Simulation summary

A film, in (110) orientation, of Co2TiSi (thickness ≈ 8 Å, Rh substituted for the outermost Co) was studied in HSEsol (remark: doubtful), where its DOS within ~0.2 eV of EF equals 0.265 states/eV per atom and its maximum spin magnetic moment on a single atom equals 1.514 μB.

Within r2SCAN+rVV10, a Ge dopant on an Al site (GeAl) in monoclinic AlWO4 (space group C2/m) (site fraction 1/6) is found to have a total spin moment per cell of 1 μB and a maximum spin magnetic moment on a single atom of 0.209 μB.

Within DFT-r2SCAN, a (10-10)-oriented hexagonal Mo3RbSe3 surface (space group P6_3/m) (film 8.0 angstroms in thickness) is found to have a surface energy of 0.18 J m-2.

TaPt4 (space group I4/m) was studied in DFT-r2SCAN, where its cell volume per atom equals 15.6 Å³/atom.

Within DFT-PBEsol, P substituting for O (next to 4 La) in La6MoO12 (space group R-3) (1 in 24) is found to have a total spin moment per cell of 1 μB.

Within DFT-r2SCAN, tetragonal Al5Ni4Ru (space group P4/m) is found to have a DOS within ~0.4 eV of EF of 0.442 states/eV per atom.

Within r2SCAN+rVV10, an I dopant on a S site (IS) (next to 4 Cu) in trigonal Cu4NaS4 (space group P-3m1) (25% I substitution) is found to have a DOS within ~0.4 eV of EF of 0.343 states/eV per atom.

a (001)-oriented scheelite-type calcium molybdenum oxide surface (film 11.3 angstroms in thickness) was studied in rev-vdW-DF2, where its theoretical minimum direct band gap equals 3.307 eV. In experiments on bulk CaMoO4 (I41/a), the band gap is 3.87 eV (powder, optical band gap).

cubic AgPd2Sb (space group Fm-3m) was studied in DFT-r2SCAN, where its DOS within ~0.2 eV of EF equals 0.455 states/eV per atom and its Fermi velocity averaged over the Fermi surface equals 6.937 10⁵ m/s.

a (100)-oriented tetragonal HgAg2GeTe4 surface (space group I-42m) (film 12.7 angstroms in thickness) was studied in DFT-r2SCAN, where its theoretical bandgap energy equals 0.84 eV.

Within MS-B86bl, a Zn dopant on a Cu site (ZnCu) (site 1 of 3) in trigonal Al6Cu3Ag (space group P3m1) (site fraction 1/12) is found to have a DOS within ~0.4 eV of EF of 0.286 states/eV per atom.

a (110)-oriented orthorhombic Al2SrBa surface (space group Cmcm) (film 8.8 angstroms in thickness) was studied in DFT (LDA), where its theoretical bandgap energy equals 0.00 eV.